Calculated properties

Calculations on Ir3Si7 [Im-3m, No. 229] with r²SCAN yield a volume of 15 Å³/atom. Calculations on Cs2Li2HfS4 [P42/mcm] with r²SCAN yield a volume of 29 Å³/atom. Calculations on Li2YCuI6 [Pmn21] with r²SCAN+rVV10 yield a volume of 35 Å³/atom. Calculations on C49 TiSi2 with r²SCAN yield a volume of 14 Å³/atom. In experiments on TiSi2 (Fddd), the volume is 14.14 Å³/atom (diffraction). Calculations on La3SbP2 [Immm, No. 71] with r²SCAN+rVV10 yield a volume of 30 Å³/atom. Calculations on Sr3Y8CuF32 [Pm, No. 6] with r²SCAN0 yield a volume of 13 Å³/atom. With r²SCAN, we obtain for Ag7AuSi2O8 [P1, No. 1] a volume of 15 Å³/atom. With r²SCAN, we obtain for AgPH2 [I422, No. 97] a volume of 17 Å³/atom. Calculations on MnPtI4 [P42/mcm, No. 132] with r²SCAN+U+rVV10 yield a volume of 41 Å³/atom. With r²SCAN, we obtain for Ca3LaFe8As8 [C2/m, No. 12] a volume of 19 Å³/atom. With r²SCAN+U, we obtain for MgFeO2 [P21/c, No. 14] a volume of 10 Å³/atom. With r²SCAN, we obtain for Cs2SnO3 [Cmcm, No. 63] a volume of 21 Å³/atom. With HSE06, we obtain for FeSbO4 [P2/c] a volume of 12 Å³/atom. With r²SCAN+rVV10, we obtain for NaSbSe2 [R-3m, No. 166] a volume of 25 Å³/atom. With r²SCAN, we obtain for KFe6Co6Ge6 [P-6] a volume of 15 Å³/atom. With r²SCAN, we obtain for Tb2Co7B3 [P6/mmm] a volume of 12 Å³/atom. With HSE06, we obtain for MgTa2O6 [Fddd, No. 70] a volume of 12 Å³/atom. In the lab, MgTa2O6 (P42/mnm) shows a volume of 11.38 Å³/atom (diffraction). With r²SCAN+rVV10, we obtain for BaNiC2 [P4/mmm, No. 123] a volume of 21 Å³/atom. With r²SCAN, we obtain for NbIrSn [F-43m, No. 216] a volume of 20 Å³/atom. Calculations on Li2TiTaAl4 [P4/mmm] with PBEsol yield a volume of 15 Å³/atom. Calculations on Nd2Ni2Sn [Immm, No. 71] with r²SCAN yield a volume of 21 Å³/atom. With r²SCAN, we obtain for FeCo3Si8 [Pm-3m] a volume of 13 Å³/atom. With HSEsol, we obtain for TlCuSc2O4 [P-3m1] a volume of 13 Å³/atom. With r²SCAN+rVV10, we obtain for LiMg2InTe4 [I-42m, No. 121] a volume of 33 Å³/atom.